## CrB-type SiY
GGA-PBEsol results
remark: without LO-TO splitting
highest zone-center phonon frequency: 350 cm-1

## A15 Mo
r²SCAN results
density: 10.03 g/cm³
mean distance to the nearest neighbour: 2.588 Å
lattice constant a: 5.028 Å
mean distance from the Mo site to its first shell of neighbours: 2.897 Å
expt.: Mo (Im-3m): density = 10.22 g/cm³ (at STP)

## Cd2HgSe3 (space group Cc), -0.75% biaxial strain in the (001) plane
r²SCAN results
lowest optical phonon at the zone centre (negative if imaginary): 23.19 cm⁻¹

## tetragonal Au$_{3}$RhV$_{4}$ (space group I4/mmm, #139), fixed Ta$_{4}$RhAu$_{3}$ cell
AM05 results
density of states within about 0.2 eV of the Fermi level: 1.140 states/eV per atom
largest spin moment on one atom: 0.000 μB

## rhombohedral NiPdSn$_{4}$ (space group R$\bar{3}$m, #166)
r²SCAN results
formation energy: -0.23 eV/atom

## tetragonal CaMgSb (space group I4/mmm, #139)
GGA-PBEsol results
bulk modulus: 46 GPa

## monoclinic Al$_{3}$BN$_{2}$Sb$_{2}$ (space group Cm, #8)
HSE results
volume: 15.8 Å³/atom

## tetragonal CdMg$_{6}$S$_{8}$Zn (space group P4/mmm, #123)
r²SCAN results
hole mass (harmonic mean over directions): 0.453 m_e

## W2TiSiC4 (space group P3m1), -1% biaxial strain in the (0001) plane
GGA-PBEsol results
theoretical band gap: 0.00 eV

## tetragonal Pt$_{4}$S$_{3}$Se (space group I$\bar{4}$2m, #121)
HSE results
remark: doubtful
hole mass (harmonic mean over directions): 0.508 m_e

## In2S (space group Cmcm), -1.5% biaxial strain in the (001) plane
HSE results
density of states within about 0.2 eV of the Fermi level: 0.153 states/eV per atom
mean in-plane stress, positive in tension: -1.988 GPa

## rhombohedral Al$_{2}$BGa$_{2}$P$_{5}$ (space group R3m, #160), (10$\bar{1}$0)-plane biaxial strain: +1.5%, cell clamped out of plane
HSE results
theoretical band gap: 1.54 eV

## rhombohedral CdMg$_{4}$Se$_{5}$ (space group R3m, #160)
GGA-PBEsol results
theoretical smallest direct gap: 1.623 eV

## tetragonal CoNi$_{2}$ (space group I4/mmm, #139), (001)-plane biaxial strain: +1%
r²SCAN results
lowest optical phonon at the zone centre (negative if imaginary): 184.6 cm⁻¹

## vacancy-ordered double perovskite Cl$_{6}$Rb$_{2}$Ti (space group Fm$\bar{3}$m, #225)
r²SCAN results
volume: 27.8 Å³/atom
expt.: volume = 27.13 Å³/atom (diffraction)

## trigonal BaCa$_{2}$Sb$_{2}$ (space group P$\bar{3}$m1, #164)
PET-MAD-S 1.6+D3(BJ) (machine-learned potential) results
formation energy: -1.30 eV/atom